Simulation summary

tin selenide (Fm-3m), cell parameters taken from GeSe by DFT (PBEsol) => average nearest-neighbour interatomic distance 2.779 Å, avg. NN distance at the Sn site (6 neighbors) 2.779 Å
AgGd2Ge3 (Fmmm) by PBE+U => magnetic moment 0.00 μB/atom
AlNaSi2O6 jadeite, (001)-plane biaxial strain: -0.75% by DFT (PBE) => atomic volume 10.3 A^3/atom [experimental value: unstrained AlNaSi2O6 (C2/c): volume 10.03 Å³/atom (175 K, diffraction)]
γ-CuTi by SevenNet-l3i5 (machine-learned potential) => energy relative to the P-6m2 phase -317.9 meV per atom
platinum digermanide (P6/mmm) by rSCAN => density of states within about 0.2 eV of the Fermi energy 0.671 states/eV per atom, average Fermi velocity 6.278 10⁵ m/s
potassium tantalate (Pm-3m), (001)-plane biaxial strain: -0.8% by DFT (PBE) => strain energy Es 2.314 meV per atom, average in-plane stress (tensile positive) -3.888 GPa
indium nitride, uniaxially strained by +0.8% along [0001] by DFT (PBEsol) => average lateral strain -0.217 %
WSiO4 (F-43m) by PET-OMat-S (machine-learned potential) (remark: without LO-TO splitting) => top zone-centre optical mode 1061 1/cm
TaLaBa2O6 (C2/m), (001)-plane biaxial strain: -1% by DFT (PBEsol) (remark: doubtful) => hole conductivity effective mass (directional harmonic mean) 1.357 m₀
Ca2MgH4As2O10 (P-1) by DFT-LDA (remark: doubtful: it includes the strain energy of another functional's geometry) => formation energy from the elements -2.17 eV atom⁻¹
anatase titanium dioxide by r2SCAN meta-GGA => computed smallest direct gap 2.822 eV [experimental value: smallest direct gap 3.5 eV (anatase)]
GaScO3 (Cm) by DFT (PBEsol) => static dielectric constant κ 17.9
rock-salt hafnium carbide (Fm-3m) by PW91 => density of states within about 0.2 eV of the Fermi energy 0.141 states/eV per atom, G_VRH 184.0 GPa, isotropic Young's modulus in the Voigt–Reuss–Hill (VRH) scheme 440.8 GPa, single-crystal elastic constant C11 515.3 GPa, single-crystal elastic constant C12 107.3 GPa, single-crystal elastic constant C44 171.7 GPa [experimental value: shear modulus 193 GPa (300 K), Young's modulus 460 GPa, C11 500 GPa, C12 114 GPa (B1 NaCl, 298 K), C44 180 GPa (B1 NaCl, 298 K)]
YAlO3 (Imma) by DFT (PBE) => electron effective mass 0.80 m₀
Ba2Ag2CS (P-6m2) by PET-OMAD-S (machine-learned potential) => single-crystal elastic constant C44 22.56 GPa
Pd2GeSi (P21/m) by optB86b-vdW => density of states within about 0.2 eV of the Fermi energy 0.271 states/eV per atom